formula & space group & system & theory & remark & result & expt. \\
\hline
InGdI & P$\bar{3}$m1, no. 164 & - & r2SCAN+rVV10 & - & calculated bandgap 0.13 eV & - \\
CuLiPO$_{4}$ & I$\bar{4}$, no. 82 & - & vdW-DF3-opt2 & - & formation energy from the elements -1.90 eV atom⁻¹ & - \\
La2RhSn4 & Amm2 & - & r²SCAN & - & mass per unit volume 7.49 g/cm^3; E$_{hull}$ (compound itself excluded from the hull) 29 meV/atom; atomization energy per atom 4.55 eV atom⁻¹; density of states at the Fermi energy 0.52 per eV per atom & - \\
Gd$_{3}$NaAs$_{2}$S$_{2}$ & R$\bar{3}$m, no. 166 & - & r2SCAN+rVV10 & the magnetic order is undecided & largest atomic magnetic moment 7.03 Bohr magnetons; magnetization 0.42 T; FM stabilisation energy against the most favourable competing order 0.0 meV per magnetic atom & - \\
CaSrSi$_{2}$N$_{4}$ & Pc, no. 7 & - & HSE & - & calculated bandgap 4.81 eV & - \\
double perovskite ScNaCs$_{2}$F$_{6}$ & - & treated as non-magnetic & r²SCAN & - & formation energy from the elements -3.59 eV atom⁻¹ & - \\
SnTe$_{2}$ & P$\bar{3}$m1, no. 164 & - & r2SCAN+rVV10 & - & mass per unit volume 6.73 g/cm^3; atomization energy per atom 2.97 eV atom⁻¹; density of states at the Fermi energy 0.52 per eV per atom & - \\
InAsO$_{3}$ & R3m, no. 160 & - & r²SCAN & - & volume 15.6 Å^3/atom & - \\
NiCoMn$_{2}$Ge$_{2}$ & Pmc2$_{1}$, no. 26 & - & r²SCAN & - & formation energy from the elements -0.26 eV atom⁻¹ & - \\
Ag$_{7}$O$_{10}$ & R$\bar{3}$m, no. 166 & - & r²SCAN & - & calculated bandgap 0.00 eV & - \\
NiLaO$_{3}$ & Pnma, no. 62 & - & r²SCAN & - & mass per unit volume 7.23 g/cm^3; E$_{hull}$ (compound itself excluded from the hull) -73 meV/atom; atomization energy per atom 5.91 eV atom⁻¹; density of states at the Fermi energy 0.11 per eV per atom & NiLaO3 (rhombohedral, R-3c): density 7.219 g/cm³ \\
RuTiLiO$_{4}$ & Imm2, no. 44 & - & HSE & - & calculated lowest direct bandgap 1.97 eV & - \\
Cd3ZnSe4 & I-42m & - & DD-r2SCANH with spin-orbit coupling & - & calculated bandgap 1.92 eV & - \\
ZnNiB & Cmcm, no. 63 & - & r²SCAN & - & net spin moment 0.00 Bohr magnetons per atom & - \\
AlCoYLaO$_{6}$ & Pc, no. 7 & - & r2SCAN+U & - & volume 10.6 Å^3/atom & - \\
VGeSi & Pnma & - & GGA-PBE & - & formation energy from the elements -0.24 eV atom⁻¹ & - \\
VLi$_{3}$O$_{4}$ & P6$_{3}$mc, no. 186 & - & HSE & - & calculated bandgap 5.78 eV & VLi3O4 (Pmn21): optical gap 3.87 eV (single crystal, UV-visible transmission edge) \\
GeI3 & R-3 & - & rev-vdW-DF2 & - & net spin moment 0.00 Bohr magnetons per atom & - \\
GdNaCs$_{2}$Cl$_{6}$ double perovskite & - & - & r2SCAN+rVV10 & the magnetic order is undecided & largest atomic magnetic moment 6.94 Bohr magnetons; magnetization 0.27 T; FM stabilisation energy against the most favourable competing order 0.0 meV per magnetic atom & - \\
CaTaO3 & Pnma & - & r²SCAN & - & mass per unit volume 7.32 g/cm^3; E$_{hull}$ (compound itself excluded from the hull) 107 meV/atom; atomization energy per atom 6.80 eV atom⁻¹; density of states at the Fermi energy 0.31 per eV per atom & - \\
V$_{2}$LaCaO$_{6}$ & P$\bar{1}$, no. 2 & - & r2SCAN+U & - & calculated lowest direct bandgap 0.75 eV & - \\
Co$_{15}$Mn$_{2}$Y$_{2}$ & P6$_{3}$/mmc, no. 194 & - & r²SCAN & - & largest atomic magnetic moment 3.44 Bohr magnetons; magnetization 1.51 T; magnitude of the spin polarisation of the Fermi-level density of states 62 %; FM stabilisation energy against the most favourable competing order 103 meV per magnetic atom & - \\
ordered Ta$_{0.5}$Nb$_{0.5}$S$_{2}$ & P$\bar{6}$m2, no. 187 & - & r2SCAN+rVV10 & - & formation energy from the elements -1.21 eV atom⁻¹ & - \\
SnLi$_{2}$N$_{2}$ & P$\bar{3}$m1, no. 164 & - & r²SCAN & - & volume 10.0 Å^3/atom & - \\